Simulation summary

Compound; Space group; Case; Method; Remark; Result; experiment
ScPt2Ga; P63/mmc; -; PET-OMat-S (machine-learned potential); -; energy of formation -1.0 eV/atom; -
CaPdAl; P4/nmm; -; DFT-LDA; -; density of states within about 0.2 eV of the Fermi level 0.576 states/eV per atom; -
La4TeSe3Cl4; Fmm2; -; r²SCAN+D3(BJ); -; calculated band gap 2.6 eV; -
YHfGa6; P4/mmm; -; SOGGA; doubtful; density of states within about 0.2 eV of the Fermi level 0.258 states/eV per atom; -
MgCdHg2S4; Pm; -; DFT (r2SCAN); -; "hole mass (harmonic mean over directions) 0.376 m_e; highest zone-centre vibration of the computed cell 335.4 cm⁻¹; energy of mixing from MgHgS2 and CdHgS2 in the Pmc21 structure 2.007 meV/atom"; -
RhPdZnAl; P4mm; [110] axis strained uniaxially by +1.5%; MS2; -; calculated band gap 0.0 eV; -
WSi3C4; Amm2; -; GFN1-xTB (tight binding); -; volume 12 Å³/atom; -
NaIn3P2Te2; P-4m2; -; PET-OMAD-S (machine-learned potential); without LO-TO splitting; top optical phonon 304 cm-1; -
Li2GeMoN4; I-4; under biaxial strain of +2% in the (001) plane; PET-OMAD-S (machine-learned potential); -; lowest optical phonon at the zone centre (negative if imaginary) 241.5 cm⁻¹; -
Ti2NbIn; P4/mmm; -; hybrid DFT (HSE06); -; calculated band gap 0.0 eV; -
Ti2ZnGe; P4/mmm; -; DFT (r2SCAN); -; energy of formation -0.4 eV/atom; -
Sr4Ti3O10; I4/mmm; under biaxial strain of +0.5% in the (001) plane; DFT (r2SCAN); -; "lowest optical phonon at the zone centre (negative if imaginary) -68.34 cm⁻¹; mean electronic relative permittivity 5.091; long-wavelength refractive index (mean over directions) 2.256; birefringence (extraordinary less ordinary index) -0.033"; unstrained Sr4Ti3O10 (I4/mmm): electronic permittivity 4.7 (powder, infrared reflectivity fit)
Cd3SnSe4; I-42m; [100] axis strained uniaxially by +1%; MACE-MPA-0 (machine-learned potential); -; "energy relative to the unstrained cell 0.129 meV/atom; uniaxial stress, positive in tension 0.130 GPa"; -
B1 InAs; -; [110] axis strained uniaxially by -3%; DFT (r2SCAN); doubtful; energy relative to the unstrained cell 6.109 meV/atom; -
Mg3MnO4; Pm-3m; -; DFT (PBEsol); -; net moment 0.0 μB/atom; -
Ti3Zn2Ga; P4/mmm; +1.5% biaxial strain in the (001) plane, other dimensions held; HISS; without LO-TO splitting; top optical phonon 245 cm-1; -